We ran DFT (PBE) on Ruddlesden-Popper Sr2SnO4 [I4/mmm] (-0.75% biaxial strain in the (001) plane) and found that its lattice constant a is 4.089 Å, its lattice constant c is 12.72 Å, its density is 5.591 g/cm³, its mean distance to the nearest neighbour is 2.160 Å, its shortest distance from O to its first shell of neighbours is 2.044 Å and its longest distance from O to its first shell of neighbours is 2.091 Å. In experiments on unstrained Sr2SnO4 (I4/mmm), a = 4.053, c = 12.6 Å (powder XRD).
When Sr2PtTeO6 [I4/m] (on the lattice of Sr2NiTeO6) is calculated with DFT (PBEsol), the calculated band gap is 0.00 eV.
When ZrSn2S3Se3 [P3m1] is calculated with rev-vdW-DF2, the density is 5.050 g/cm³, the mean distance to the nearest neighbour is 2.650 Å, the lattice constant a is 3.744 Å, the lattice constant c is 17.92 Å and the mean distance from the Zr site to its 6 nearest neighbours is 2.693 Å.
We ran DFT (r2SCAN) on defect chalcopyrite CdIn2Te4 [I-4] (+1.6% uniaxial strain along [001]) and found that its hole mass (harmonic mean over directions) is 0.258 m_e, its energy relative to the unstrained cell is 0.669 meV/atom and its uniaxial stress, positive in tension is 0.376 GPa.